We ran GGA-PBEsol on PtFe2 (space group Fm-3m) and found that its atomic volume is 15.9 Å^3/atom.
We ran HISS on Ba2CoO3 (space group Immm) (remark: doubtful) and found that its atomic volume is 16.6 Å^3/atom.
When Sc2S (space group P-3m1) is calculated with GGA-PBEsol, the atomic volume is 20.0 Å^3/atom.
When ZrTi2CuIn2 (space group I4/mmm) is calculated with r2SCAN+SOC, the atomic volume is 18.3 Å^3/atom.
We ran MACE-MPA-0 (machine-learned potential) on IrO3 (space group P6322) and found that its atomic volume is 11.0 Å^3/atom.
When Ta2W2Ru (space group C2/m) is calculated with PET-MAD-S 1.6 (machine-learned potential), the atomic volume is 16.2 Å^3/atom.
We ran GGA-PBEsol on Ba<sub>2</sub>SrCaSb<sub>2</sub> (space group No. 115) and found that its atomic volume is 37.2 Å^3/atom.
We ran LDA on Ca<sub>2</sub>SeS<sub>2</sub> (space group No. 12) and found that its atomic volume is 22.3 Å^3/atom.
When TaTi2SiC4 (space group P3m1) (-0.8% uniaxial strain along [0001]) is calculated with HSEsol, the atomic volume is 12.3 Å^3/atom.
We ran r²SCAN on W<sub>3</sub>PN<sub>2</sub> (space group No. 155) and found that its atomic volume is 11.9 Å^3/atom.
When SrZrSeO<sub>6</sub> (space group No. 149) is calculated with OFR2, the atomic volume is 13.9 Å^3/atom.
When alpha-CdSO4 (space group Pmn21) is calculated with r²SCAN, the atomic volume is 12.2 Å^3/atom. When CdSO4 (Pmn21) is measured, the volume is 12.12 Å³/atom (diffraction).